First-principles data

DFT-PBE predicts that TeSe5 [C2] has a calculated band gap of 0.68 eV.

DFT-PBEsol predicts that ordered Si0.25Ge0.75O2 [C2] has a calculated band gap of 3.75 eV.

WC gives ordered GeSe0.5Te0.5 [Cm] a calculated band gap of 0.50 eV.

AM05 gives a (10-10) slab of K2RhF6 (film thickness ~10 Å) a calculated band gap of 0.00 eV.

DFT-PBEsol predicts that the (001) monoclinic HfO2 surface [P2_1/c] (7.8 Å slab) (remark: doubtful: the cells may differ in a second way, such as a distortion that only some of them made, so their differences needn't come from the stated change) has a calculated band gap of 4.29 eV. In the lab, bulk HfO2 (P21/c) shows a band gap of 5.9 eV.

HSE06@PBE predicts that ordered Zn0.5Cd0.5Se [R3m] has a calculated band gap of 1.58 eV. In experiments on Zn0.5Cd0.5Se (alloy, F-43m), the band gap is 2.1 eV (experimental value quoted from Adachi's 2009 compilation).

HSE06@PBE gives the (001) surface of CdBiS2Cl [Pnma] (18.8 Å film) a calculated band gap of 1.86 eV.

DFT (LDA) gives the (001) ordered In0.5Ga0.5Bi surface [P-4m2] (9.5 Å slab) a calculated band gap of 0.00 eV.

DFT-PBEsol gives NaCl-type ScSe a calculated band gap of 0.00 eV.

HSE06+D3(BJ) gives the (11-20) surface of RbKH2 [R-3m] (8.3 Å film) a calculated band gap of 3.14 eV.

DFT-r2SCAN predicts that MgSi [P-1] has a calculated band gap of 0.00 eV.

HSE06@PBE gives an isolated sheet of PbCdTe2 [R3m] (1-layer) (remark: doubtful: the k-mesh, or the interpolation on it, may be too coarse) a calculated band gap of 1.64 eV.